DFT results

We ran DFT-LDA on ZnHf2Ge2As2 [P-4m2] (compare: mixture) and found that its V_LDA is 17.67 Å^3/atom and its LDA formation energy is -0.609 eV atom⁻¹.
We ran r2SCAN+rVV10 on Ru2NbIn [Fm-3m] (temperature: 300) (remark: without scattering by electrons) and found that its highest principal lattice thermal conductivity (LTC) at 300 K from an r2SCAN phonon BTE calculation is 21.48 W/mK, its lattice contribution to the thermal conductivity at 300 K (directional average, single isotope per element, r2SCAN + BTE) is 24.37 W/mK, its lattice thermal conductivity along the a axis at 300 K from the Boltzmann transport equation with r2SCAN is 21.48 W/mK, its κL along b at 300 K (r2SCAN, phonon BTE) is 21.48 W/mK and its κph ∥ c (300 K, BTE, r2SCAN) is 21.48 W/mK.
When CdAu2Pd3 [Cmmm] is calculated with r2SCAN meta-GGA, the minimum over directions of the r2SCAN phonon-limited resistivity ρ at 300 K is 2.69 μΩ-cm, the resistivity ratio of the least conductive to the most conductive direction at the r2SCAN level is 1.52, the phonon-limited resistivity at 77 K from the Ziman formula (r2SCAN) is 0.59 μΩ-cm, the temperature coefficient of the phonon-limited resistivity at 300 K in r2SCAN is 0.349 % per K, the τ_Drude(300 K) is 51.6 fs and the plasma energy ħω_p (r2SCAN) is 5.53 eV.
When HfAsTe [Immm] is calculated with r2SCAN meta-GGA, the net magnetic moment μ is 0.00 μB per atom.
When CmVO4 [I41/a] is calculated with Boltzmann equation in r2SCAN+U, the κC/(κP + κC) at T = 600 K (r2SCAN+U phonon BTE) is 14.39 % and the mean relative phonon linewidth at 600 K (BTE, r2SCAN+U) is 3.72 %.
When Ta2O3Br3 [Pmmm] is calculated with HSE06 hybrid DFT, the net magnetic moment μ is 0.00 μB per atom.
We ran TASK on InZnHgAgSeS3 [P1] and found that its theoretical offset of the lowest direct gap above the band gap from the TASK meta-GGA is 0.00 eV.
When KCl [P63/mmc] is calculated with r2SCAN meta-GGA, the net magnetic moment μ is 0.00 μB per atom.
We ran r2SCAN meta-GGA on NaAuSn2Cl6 [Pa-3] and found that its crystallographic density Dx is 3.73 g/cc, its energy above the convex hull of competing phases is 55 meV/atom and its E_coh is 3.06 eV atom⁻¹.
We ran HSE06 hybrid DFT on AlInAgOF5 [Imma] and found that its theoretical smallest direct gap is 3.08 eV.
We ran HSE06 hybrid DFT on TeSeO4 [C2] and found that its atomic volume is 15.2 Å^3/atom. Measurements on TeSeO4 (P1) find a volume of 15.14 Å³/atom (diffraction).
When Tm5H4F11 [P-3m1] is calculated with r2SCAN meta-GGA, the pressure derivative of the highest zone-centre vibrational frequency is 40.19 cm⁻¹ per GPa, the mode Grüneisen parameter γi for the highest zone-centre optical mode is 1.65, the pressure coefficient of the highest-frequency Raman-active mode is 40.19 cm⁻¹ per GPa, the min. mode Gruneisen parameter at Γ (wavenumbers over 50 cm⁻¹) is -0.23, the bulk modulus under hydrostatic pressure is 74 GPa and the highest Γ-point phonon frequency without LO–TO splitting is 1798 cm⁻¹.